{"formula": "amorphous HfO2 with 6.7 OH per nm²", "case": "reaction O-H* + HfCl4 → O-HfCl3* + HCl at a full inhibitor layer of acetic acid (bound by AcOH + OH* → C2H3O2* + H2O; 6.7 per nm²), less one molecule per cell,, 1.19 nm² cell", "xc": "optB88-vdW//r2SCAN+rVV10", "remark": "not checked against measurements; from a constrained structure, not a true saddle; one patch of a glass that a learned potential made", "TS energy relative to separated reactants [eV]": 0.04, "activation barrier relative to the adsorbed state [eV]": 1.69, "change in transition-state energy on inhibition, inhibited minus uninhibited, most favourable site on each surface [eV]": 1.53}
{"formula": "Pt (platinum)", "sg": "Fm-3m, no. 225", "case": "unsupported Ø 0.63 nm nanowire with [100] axial orientation, made, longitudinal transport at 300 K, 8 atoms per period", "xc": "PBEsol + non-self-consistent spin-orbit coupling", "remark": "not checked against measurements", "ballistic conductance G_b with E_F shifted by -0.2 eV [G₀]": 2.36, "ballistic conductance G_b with E_F shifted by -0.1 eV [G₀]": 3.54, "ballistic conductance G_b with E_F shifted by +0.1 eV [G₀]": 3.12, "ballistic conductance G_b with E_F shifted by +0.2 eV [G₀]": 2.89}
{"formula": "isolated neutral N–Cr atom pair", "case": "lowest state found, referenced to the free atoms", "xc": "scalar-relativistic ωB97M-V", "remark": "not checked against measurements", "interaction energy at a separation of 0.1 Å [eV]": 12038.2, "interaction energy at a separation of 0.125 Å [eV]": 8407.1, "interaction energy at a separation of 0.15 Å [eV]": 6144.4, "interaction energy at a separation of 0.2 Å [eV]": 3541.6, "interaction energy at a separation of 0.25 Å [eV]": 2192.1, "interaction energy at a separation of 0.3 Å [eV]": 1442.6}
{"formula": "Ge(100)-(2×1), with one Cl on each dimer atom", "case": "etch step (*Ge)GeCl3 + *Ge-Cl → *Ge-*Ge + GeCl4(g), where the two that stay were already bonded before the step (GeCl4 leaving, with a neighbour's Cl; once the site has reacted with 2 Cl2), 1.28 nm² cell", "xc": "r2SCAN+rVV10", "remark": "this method missed its lab check on barriers; includes a rearrangement after desorption; includes the strain of a crowded layer", "overall barrier including desorption (largest rise from any state to a later one) [eV]": 0.43}
{"formula": "Ta in place of one Ti atom 2.2 Å below the Ti(0001) surface", "xc": "RPBE on rescaled rev-vdW-DF2 geometries", "remark": "the same calculation in rev-vdW-DF2 missed its lab check on pure metals; magnetic, but relaxed without spin", "formation energy of substitutional Ta on the Ti site (referenced to the elemental solids) [eV]": 0.27}
{"formula": "decomposition of surface-bound MoO(C2H5)Cl3 to surface-bound MoO(C2H4)Cl3 and hydrogen adatom on Mo(110)", "xc": "RPBE//rev-vdW-DF2", "remark": "this method puts whole depositions too far uphill", "reaction energy at infinite separation of the adsorbed species [eV]": -0.70}
{"formula": "MoP (molybdenum monophosphide)", "sg": "P-6m2, no. 187", "xc": "rev-vdW-DF2", "atomic volume [A^3/atom]": 14.5, "measured": "volume 14.35 Å³/atom (diffraction)"}
{"formula": "amorphous mixed oxide of indium, gallium and zinc in the atomic proportions 3:1:2", "case": "O atom (bonded to 4 In; 3.37 Å from the defect) at an O vacancy holding one H (charge +1; as H on metal; the missing O was bonded to 3 In; nearest metals In at 2.0 Å, In at 2.0 Å, In at 2.2 Å, Ga at 3.5 Å and Zn at 3.7 Å)", "xc": "LAK on r2SCAN geometries", "remark": "such values missed their lab check; a learned potential made the glass", "¹⁷O quadrupolar coupling constant C_Q [MHz]": 3.33}
{"formula": "Langmuir–Hinshelwood reaction of Ta(NH)I5* with H* yielding Ta(NH)I4* and HI* on N-terminated epsilon-TaN(10-11)", "xc": "harmonic transition-state theory on RPBE//rev-vdW-DF2", "remark": "a pose with a barely broken bond is lower; the barrier may be far too high, as the path may not begin at the reactant's lowest pose; probably too high; only an estimate, as no saddle converged", "log10 of the forward rate constant in s⁻¹ at 200 °C, per site at unit coverages": -0.9, "log10 of the forward rate constant in s⁻¹ at 300 °C, per site at unit coverages": 1.9, "log10 of the forward rate constant in s⁻¹ at 400 °C, per site at unit coverages": 3.9}
{"formula": "decomposition of adsorbed CH2C to adsorbed CH2 and adsorbed atomic carbon over the Ni-terminated (100) surface of δ-Ni2Si (lattice constants b < a < c)", "xc": "rev-vdW-DF2", "remark": "not checked against measurements", "reaction energy at infinite separation of the adsorbed species [eV]": 1.15}
{"formula": "dehydrated amorphous SiO2 with 1.4 free OH groups per nm² and strained, exposed Si atoms", "case": "reaction [C6H6N]* + Ru(tmm)(CO)3 → [C6H6N]Ru(tmm)(CO)2* + CO (Ru(tmm)(CO)3 = tricarbonyl(trimethylenemethane)ruthenium) at a full inhibitor layer of aniline (bound by aniline → C6H6N* + H*; 1.4 per nm²), simulation cell cross-section 1.45 nm²", "xc": "optB88-vdW//r2SCAN+rVV10", "remark": "not checked against measurements; one patch of a glass that a learned potential made; the slab has a lower form", "reaction energy from the separated reactants to the adsorbed products [eV]": 0.57, "reaction energy from the separated reactants to the separated products [eV]": 0.84}
{"formula": "rock-salt TaC", "sg": "Fm-3m", "case": "O migration by the vacancy mechanism, path: the lowest for long-range travel, on C's site, paired with a vacancy of C", "xc": "r²SCAN", "remark": "not checked against measurements", "migration energy barrier [eV]": 3.17, "migration volume (positive if pressure raises the barrier) [Å^3]": 5.7, "minimum ∂E_m/∂ε_biax over orientations, (001) plane, tensile strain positive [meV/%]": -257, "strain derivative of the migration barrier for biaxial strain in the (001) plane (tensile positive), maximum over orientations [meV/%]": -127, "minimum strain derivative of the migration barrier over orientations, uniaxial stress along [100] (tensile strain positive) [meV/%]": -144, "highest change in migration barrier per unit tensile strain over all orientations, uniaxial stress along [100] [meV/%]": -34}
{"formula": "one zirconium atom on an unsupported, defect-free monolayer of 1H-WS2", "xc": "rev-vdW-DF2 on r2SCAN+rVV10 geometries", "remark": "not checked against measurements; assumes that the spin changes freely", "barrier to cross the sheet from its landing position [eV]": 3.48}
{"formula": "gaseous SiCl2", "case": "name: silicon dichloride", "xc": "ωB97X-D3(BJ)", "ZPVE [eV]": 0.079}
{"formula": "gas-phase reaction Al(N(CH3)2)2(EtCp) → Al(cyclo[C(CH2)CHCHCHCH])(N(CH3)2)2 + CH3", "xc": "a collision-limit estimate on r2SCAN-D4//PBE0-D3(BJ) with Lindemann falloff", "remark": "not checked against measurements", "upper-limit log10 k (k in s⁻¹) at 300 °C with 100 Pa of N2 as bath gas": -5.9}
{"formula": "wurtzite GaN containing 4.17 at.% boron relative to total cations", "case": "(0001) film, equibiaxial strain -3%, one SQS realization, cell contents Ga46B2N48", "xc": "GGA-PBEsol", "remark": "not checked against measurements", "k_t² [%]": 0.3}
{"formula": "porous organosilicate glass (SiCOH) with a CH3:Si ratio of 2:3 (Si27C18O45H54 model)", "case": "one Cl2 molecule, guest at the saddle point, in the migration bottleneck of one glass model, centred 2.77 Å from the nearest atom before gas insertion, tightest contact Cl to H 2.62 Å", "xc": "r2SCAN+rVV10", "remark": "the glass is a bond-switching model; for the intact gas, which may also react with the glass; a lower path may be missing; the top is approximate, as no saddle converged", "ω_harm of the guest (highest mode, fixed host) [cm-1]": 540, "rigid-host harmonic frequency ω of guest mode 2 (in descending order of frequency) [cm-1]": 70, "harmonic wavenumber ν̃ of the 3rd highest guest mode in a rigid glass matrix [cm-1]": 50, "harmonic vibrational frequency of the guest's 4th highest mode with the glass atoms frozen [cm-1]": 50, "harmonic vibrational frequency of the guest's 5th highest mode with the glass atoms frozen [cm-1]": 40}
{"formula": "bare Co(0001)", "case": "ordered monolayer of the thiol C12H23F3S (R-SH → RS* + ½ H2, R = 12,12,12-trifluorododecyl), 4.76 molecules per nm², 1 per cell", "xc": "optB88-vdW on rev-vdW-DF2 geometries", "remark": "this kind of calculation missed its lab check; such changes were mostly too negative; noisy by about 0.05 eV", "ΔWF upon coating [eV]": -0.20}
{"formula": "Si0.5Ge0.5(100)-(2×1), with one Cl on each dimer atom versus amorphous SiO2 with 4.1 OH per nm²", "case": "initial uptake of Si2H6 with no inhibitor, p_precursor = 10 Pa", "xc": "transition-state theory on ωB97M-V//r2SCAN+rVV10 (no better than guessing on published processes)", "remark": "r2SCAN+rVV10 missed its lab check on sticking probabilities; first steps on ideal surfaces, not a film's selectivity; one patch of a glass that a learned potential made; the limits are for a further step that takes 1 s or no time; the slab has a lower form; this approach missed its lab check on selectivity; uptake on Cl-terminated SiGe may be too low", "lower bound on the uptake rate ratio of chlorine-terminated SiGe to SiO2 at 400 °C (in orders of magnitude)": -4.3, "lower bound on the uptake rate ratio of chlorine-terminated SiGe to SiO2 at 500 °C (in orders of magnitude)": -5.3, "lower bound on the uptake rate ratio of chlorine-terminated SiGe to SiO2 at 600 °C (in orders of magnitude)": -6.1, "upper bound of the log10 uptake rate on chlorine-terminated SiGe relative to SiO2 at 400 °C": 0.2, "upper bound of the log10 uptake rate on chlorine-terminated SiGe relative to SiO2 at 500 °C": 0.3, "upper bound of the log10 uptake rate on chlorine-terminated SiGe relative to SiO2 at 600 °C": 0.4}
{"formula": "amorphous Si3N4 film surface with NH2 and NH site densities of 4.3 and 4.3 nm⁻², respectively", "case": "H2O adsorbed on a full inhibitor layer of methanesulfonic acid (bound by MeSO3H + NH2* → CH3SO3* + NH3; 3.4 per nm²), simulation cell cross-section 1.16 nm²", "xc": "transition-state theory on rev-vdW-DF2//r2SCAN+rVV10", "remark": "r2SCAN+rVV10 missed its lab check on layers' densities and losses; one patch of a glass that a learned potential made; the slab has a lower form", "Arrhenius desorption activation energy of the intact molecule at 250 °C [eV]": 0.44, "common logarithm of k_des in s⁻¹ for the molecularly adsorbed species leaving intact at 150 °C": 10.3, "common logarithm of k_des in s⁻¹ for the molecularly adsorbed species leaving intact at 250 °C": 11.3, "common logarithm of k_des in s⁻¹ for the molecularly adsorbed species leaving intact at 350 °C": 12.0, "common logarithm of k_des in s⁻¹ for the molecularly adsorbed species leaving intact at 450 °C": 12.5}
{"formula": "reaction Al(hfac)(CH3)2* → Al(hfac)(CH3)* + CH3* on Ru(0001)", "case": "hfac: hexafluoroacetylacetonate", "xc": "rev-vdW-DF2", "Al-C bond length in the transition state (breaking bond) [Å]": 2.16, "magnitude of the TS imaginary frequency with the slab atoms held fixed [cm-1]": 138, "net Bader charge of the adsorbate at the transition state [e]": -0.93, "zero-point vibrational energy correction to the forward reaction barrier [eV]": -0.02}
{"formula": "bare W(110) surface", "case": "reaction Hf(NMe2)4 → C8H23HfN4* + H* (by C-H scission; Hf(NMe2)4 = tetrakis(dimethylamido)hafnium) at a full inhibitor layer of acetylacetone (enol) (bound by Hacac → C5H7O2* + ½ H2; 2.7 per nm²), 1.48 nm² supercell, gas pressure 10 Pa", "xc": "transition-state theory on r2SCAN+rVV10", "remark": "not checked against measurements; an unconfirmed saddle; with estimated vibrations", "Arrhenius E_a of the reaction from the adsorbed state at 250 °C [eV]": 1.58, "log10 of the first-order pre-exponential factor for reaction of the adsorbed species in s⁻¹ at 250 °C": 8.5, "log10 of the first-order rate constant for reaction of the adsorbed species, in s⁻¹, at 250 °C": -6.7, "base-10 logarithm of the reactive sticking coefficient, 250 °C": -19.3}
{"formula": "polar Pca2₁ phase of ZrO2 with 6.25 cat.% Ce", "case": "ε = -3% (biaxial), (001) film, Zr30Ce2O64 SQS supercell, uniform P reversal, spacer and polar layers trading places", "xc": "GGA-PBEsol", "remark": "not checked against measurements", "polarization switching barrier [meV per formula unit]": 30.1, "E_reversed − E_initial (dopants fixed in place) [meV per formula unit]": 0.0, "half the switched polarization along c [μC/cm2]": 60.5}
{"formula": "hydroxylated α-Al2O3(1-102), with 4.1 terminal OH and 4.1 bridging OH per nm²", "case": "etch step *Al + *OH + HBr(g) → *Al-Br + H2O(g) (HBr turning OH into H2O), 1.22 nm^2 surface supercell", "xc": "ωB97M-V//r2SCAN+rVV10", "remark": "not checked against measurements; a better way to the gas may need less", "energy to desorb the gaseous product [eV]": 1.52}
{"formula": "gas-phase dissociative electron attachment e⁻ + ZnEt(OiPr) → Zn(OiPr)⁻ + C2H5", "xc": "B2GP-PLYP-D3(BJ)//ωB97X-D3(BJ)", "remark": "not checked against measurements", "0 K thermochemical threshold energy [eV]": 1.23}
{"formula": "amorphous mixed oxide of indium, gallium and zinc in the atomic proportions 1:3:2", "case": "Ga atom (neighbours O at 1.84, 1.88, 1.90, 2.09 and 2.10 Å; nearest metal Zn at 3.04 Å; 4.66 Å from the defect) at an O vacancy holding one H (charge 0; as H on metal; the missing O was bonded to 1 In and 2 Ga; nearest metals Ga at 1.6 Å, Ga at 1.9 Å, In at 2.5 Å, Zn at 3.3 Å and In at 3.5 Å)", "xc": "HSE06 on r2SCAN geometries", "remark": "not checked against measurements; a learned potential made the glass; it may ionize in a larger cell; this method's Ga and In couplings were 30 to 70% too small in two measured radicals; the isotropic part lacks core polarization; this form is never the stable one in HSE06", "⁶⁹Ga Fermi-contact hyperfine constant [MHz]": 80.5, "smallest-magnitude principal value of the ⁶⁹Ga hyperfine tensor [MHz]": 77.5, "⁶⁹Ga hyperfine principal value (intermediate in magnitude) [MHz]": 77.7, "principal ⁶⁹Ga hyperfine coupling constant of largest magnitude [MHz]": 86.1}
{"formula": "Si(100)-(2×1):H with one H on each dimer atom", "case": "etch step (*Si)2SiF2 + H2O(g) → (*Si)SiF2(OH) + *SiH (H2O breaking the Si-Si back bond; once the site has reacted with 1 HF), 1.18 nm^2 surface supercell", "xc": "transition-state theory on r2SCAN+rVV10", "remark": "this method missed its lab check on barriers", "log10 r (r in s⁻¹ per free site) from the gas phase at 1 Torr, 25 °C": -14.7, "log10 r (r in s⁻¹ per free site) from the gas phase at 1 Torr, 250 °C": -7.6, "log10 r (r in s⁻¹ per free site) from the gas phase at 1 Torr, 600 °C": -3.8, "log10 of the rate constant (s⁻¹) from the adsorbed state at 25 °C": -8.9, "log10 of the rate constant (s⁻¹) from the adsorbed state at 250 °C": -0.5}
{"formula": "O vacancy near the nitrided SiO2/4H-SiC interface (polar faces)", "case": "d = 2.3 Å into a-SiO2 from interface #2, 4H-SiC(000-1) (C face)/SiO2 (nitrided), site CN = 2 (to Si)", "xc": "TASK", "remark": "one site in one model; not converged with the cell's size; the same calculation in HSE06 missed its lab check", "effective electron correlation energy, U_eff, of the defect in charge state +1 [eV]": -1.08}
{"formula": "a vacancy of Se beside a vacancy of Se in the same plane in free-standing monolayer SnSe (puckered)", "xc": "dielectric-dependent range-separated hybrid r2SCAN", "remark": "one charge is never the lowest in HSE06 (negative U); an unsure charge correction; such values missed their lab check", "(-1/-2) CTL above the VBM [eV]": 1.37, "(-1/-2) CTL below the CBM [eV]": 0.82, "position of the -1/-2 defect transition level relative to E_vac [eV]": -3.71}
{"formula": "polar Pca2₁ phase of ZrO2 with 6.25 cat.% Gd and F on 3.12% of anion sites", "case": "zero stress, one Zr30Gd2O62F2 special quasirandom structure (SQS)", "xc": "r2SCAN+rVV10", "effective coordination number of fluorine": 2.9, "average bond length of F [Å]": 2.230}
{"formula": "t-Hf0.5Zr0.5O2 (110) slab in vacuum (P42/nmc, 6 cation layers)", "case": "cations ordered in alternating Hf and Zr planes, 2 HCl added to each face of the 26 Å² surface cell, Miller indices for a 3.6 × 3.6 × 5.2 Å cell", "xc": "LDA on r2SCAN+rVV10 geometries", "remark": "not checked against measurements; it may have no barrier to the lower form; only metastable", "surface formation energy (mean of both faces, relative to the crystal and free HCl at 0 K) [J/m²]": -0.27, "energy above the monoclinic bulk (space group P21/c), with HCl referenced to the free molecule at 0 K [meV per cation]": 10.1, "ΔE per adsorbed HCl with respect to the clean film (negative when adsorption is favored) [eV]": -2.015}
{"formula": "SiH3OC(CH3)(CHC(CH3)(O))(a) fragmentation to acac(a) + SiH3(a) on (011)-oriented PtSi with a terminating layer of Si (axes chosen so that b < a < c)", "case": "acac: acetylacetonate", "xc": "harmonic transition-state theory on r2SCAN+rVV10//rev-vdW-DF2", "remark": "the same calculation in rev-vdW-DF2 missed its lab check on barriers; a lower, chelated state may have been missed; the saddle is mainly another motion than the bond's breaking", "log10(k_1/s⁻¹), forward step, T = 200 °C": -0.5, "log10(k_1/s⁻¹), forward step, T = 300 °C": 1.9, "log10(k_1/s⁻¹), forward step, T = 400 °C": 3.6}